Computed values

[r2SCAN] SrPd2As2 (space group I4/mmm, no. 139): density of states within about 0.4 eV of the Fermi level = 0.403 states/eV per atom
[PBEsol] CsRb3H4 (space group Pm-3m, no. 221), Ba dopant on a Cs site (Ba_Cs), substituted fraction x = 1/4: lattice constant a = 5.985 Å, mean distance from the doped site to its 6 nearest neighbours = 2.718 Å, change in volume per atom = -2.120 %
[r²SCAN+rVV10] MoPI (space group P6_3mc, no. 186), Se dopant on an I site (Se_I), substituted fraction x = 1/8: density of states within about 0.4 eV of the Fermi level = 0.259 states/eV per atom
[PBE] Ga6AsP2Sb3 (space group P31m), (10-10) surface, 12.5 Å film: theoretical smallest direct gap = 0.587 eV
[PBE] Y2Sc3InN6 (space group Cm, no. 8), neutral native In interstitial (In_i), 24-atom host supercell: theoretical gap between filled and empty levels = 0.000 eV
[PBE] Ag6AlSn (space group Pmm2, no. 25), Cd dopant on an Ag site (Cd_Ag) (site 4 of 4), substituted fraction x = 1/24: lattice constant a = 4.755 Å, lattice constant b = 6.067 Å, lattice constant c = 5.116 Å, mean distance from the doped site to its 12 nearest neighbours = 2.994 Å, change in volume per atom = 0.847 %
[r2SCAN] (10-10) Li2HCl surface (space group R-3m, no. 166), film thickness 3.8 Å: ionization potential = 5.74 eV
[PBE] ScAl3N4 (space group Pm-3m, no. 221) (remark: doubtful: it includes the strain energy of another functional's geometry): energy of mixing from ScN and AlN in the Fm-3m structure = 161.7 meV/atom
[mBJ] ThOSe (space group P4/nmm): theoretical widest gap near the Fermi level = 1.554 eV, theoretical gap between filled and empty levels = 1.554 eV [experiment: band gap 1.65 eV (single crystal, single-crystal optical absorption)]
[LDA] NbSnS4 (space group P3m1, no. 156), neutral native Sn interstitial (Sn_i), 24-atom host supercell: density of states within about 0.4 eV of the Fermi level = 0.325 states/eV per atom
[PBE] GdSc2InO6 (space group P-3m1): net moment = 0.70 μB per atom
[PBE] LuPtSn (space group P-62m, no. 189): energy of formation = -1.03 eV per atom